First-principles data

Calculations on Sr(N3)2 (Fddd) with HSE06 yield a calculated smallest direct gap of 5.05 eV.

Calculations on GaLa2O6Sc (No. 148) with HSE06 yield a calculated smallest direct gap of 6.35 eV.

Calculations on As2PtRb2 (No. 63) with HSE06 yield a calculated smallest direct gap of 1.38 eV and a ρ of 5.45 g cm⁻³.

With r²SCAN+rVV10, we obtain for O2P (No. 8) a calculated smallest direct gap of 5.38 eV.

Calculations on C4H2S4 (No. 1) with HSE06 yield a calculated smallest direct gap of 1.42 eV.

With r²SCAN+U+rVV10, we obtain for FeWO4Br (Imm2) a calculated smallest direct gap of 2.15 eV.

With HSE06, we obtain for AsAu3Se3 (No. 161) a calculated smallest direct gap of 1.91 eV.

With HSE06, we obtain for F3NaPb (No. 161) a calculated smallest direct gap of 5.78 eV.

Calculations on AgKTe2 (No. 127) with HSEsol yield a calculated smallest direct gap of 1.04 eV, a ρ of 5.06 g cm⁻³ and an energy relative to the most stable decomposition products of 130 meV per atom.

With r²SCAN+rVV10, we obtain for Br4CrKRb (No. 4) a calculated smallest direct gap of 1.55 eV.

With PBE, we obtain for Cs4Se4Zr (No. 114) a calculated smallest direct gap of 2.62 eV.

Calculations on CuBS3 (Cc) with HSE06 yield a calculated smallest direct gap of 1.59 eV.

With HSE06, we obtain for F6ThTl2 (No. 189) a calculated smallest direct gap of 4.77 eV.

With HSE06, we obtain for Br2CN2Sr2 (No. 12) a calculated smallest direct gap of 5.68 eV.

With HSE06, we obtain for langasite-type Ge2La3O14SbZn3 a calculated smallest direct gap of 4.91 eV, a calculated Eg (with SOC) of 4.84 eV, a ρ of 5.80 g cm⁻³ and an energy relative to the most stable decomposition products of 5 meV per atom.

Calculations on NbO4Tl3 (No. 160) with HSE06 yield a calculated smallest direct gap of 3.51 eV.

With HSE06, we obtain for HfMoO7Te (No. 11) a calculated smallest direct gap of 5.24 eV.

Calculations on AgF3Zn (No. 221) with r2SCAN yield a calculated smallest direct gap of 2.92 eV.

With HSE06, we obtain for O9Sr5Ti2 (No. 139) a calculated smallest direct gap of 3.52 eV.

Calculations on O5SiV2 (No. 70) with r²SCAN+U yield a calculated smallest direct gap of 1.51 eV.

With HSE06, we obtain for Ba2Bi2O2Se3 (C2/m) a calculated smallest direct gap of 1.93 eV.

Calculations on Ba2CaO6U (No. 225) with HSE06 yield a calculated smallest direct gap of 4.16 eV.

With HSE06, we obtain for AlAsTe2Zn2 (No. 156) a calculated smallest direct gap of 1.74 eV.

With HSE06, we obtain for infinite-layer CuO2Sr a calculated smallest direct gap of 2.69 eV. Measurements on CuO2Sr (Cmcm) find a band gap of 1.42 eV (single crystal, 300 K, polarized absorption).